Simulation summary

| Formula | Space group | Case | measured | Theory | Remark | Result |
|---|---|---|---|---|---|---|
| trigonal SnAl2MgO6 | #164 | - | - | HSE06 | - | calculated smallest valence-to-conduction band gap at the same k-point 1.269 eV |
| monoclinic Ga5As3Sb2 | #8 | (001) biaxial strain, ε = -3.6% | - | PBEsol | - | maximum distance from Sb to its first-shell neighbors 2.620 Å; strain component in the direction normal to (001) 2.769 % |
| monoclinic Zn2CdMgO4 | #8 | - | - | SevenNet-0 (machine-learned potential) | - | formation enthalpy -1.63 eV/atom |
| monoclinic SnGe4SSe4 | #12 | (001) biaxial strain, ε = +1.5% | - | PBEsol | - | E(ε) − E(0) 3.862 meV atom⁻¹; average in-plane normal stress (+ tensile, − compressive) 1.926 GPa |
| hexagonal Li2SeO | #186 | - | - | HSE06 | - | calculated band gap Eg 0.00 eV |
| monoclinic TiMgO3 | #15 | - | TiMgO3 (R-3): formation enthalpy -1571.8 kJ/mol (298 K) | optB88-vdW | - | formation enthalpy -3.31 eV/atom |
| tetragonal TiZrSr2O6 | #123 | - | - | SevenNet-l3i5 (machine-learned potential) | - | volume per atom 13.6 Å^3/atom |
| ScGe2SbSe5 | P3m1 | +1.5% uniaxial strain along [1-100] | - | LDA | - | E(ε) − E(0) 1.320 meV atom⁻¹; axial stress under uniaxial loading (tensile positive) 1.225 GPa |
| GeSc4Te7 | P-3m1 | - | - | vdW-DF-cx | - | calculated band gap Eg 0.44 eV |
| trigonal Zn3MgS4 | #156 | (0001) biaxial strain, ε = +0.75% | Zn0.75Mg0.25S (alloy, P63mc): band gap 3.95 eV (film, 300 K, optical transmission) | r2SCAN+D3(BJ) | - | calculated band gap Eg 2.90 eV |
| HgI2 | - | two-dimensional structure | - | PBE | without LO-TO splitting | maximum zone-center phonon frequency (no LO-TO splitting) 128 1/cm |
| TiHfCN | R3m | - | - | rev-vdW-DF2 | doubtful: it includes the strain energy of another functional's geometry | formation enthalpy -1.54 eV/atom |
| monoclinic Sn4S2TeSe | #6 | (001) biaxial strain, ε = +2.4% | - | rVV10 | doubtful | CBM effective mass 0.30 m_0 |
| MgZnSe2 | P3m1 | +1.6% biaxial strain in the (0001) plane | - | PET-OMAD-S+D3(BJ) (machine-learned potential) | - | E(ε) − E(0) 3.481 meV atom⁻¹; average in-plane normal stress (+ tensile, − compressive) 1.454 GPa |
| hexagonal MoP | #194 | (0001) biaxial strain, ε∥ = +3%, ε⊥ = 0 | unstrained MoP (P-6m2): band gap 0 eV (a metal, no gap) | PBEsol | - | calculated band gap Eg 0.00 eV |
| cubic Mg2SiO4 | #227 | shear strain of +1.8% between the [001] and [110] directions | - | r2SCAN+D4 | - | E(ε) − E(0) 1.327 meV atom⁻¹; shearing stress 2.540 GPa |